Benchmark for Ni5(SeO3)4Br2 (P-1)

Volume: calculated: r2SCAN+U 14.71 Å³/atom | expt.: 14.56 Å³/atom (293 K, diffraction)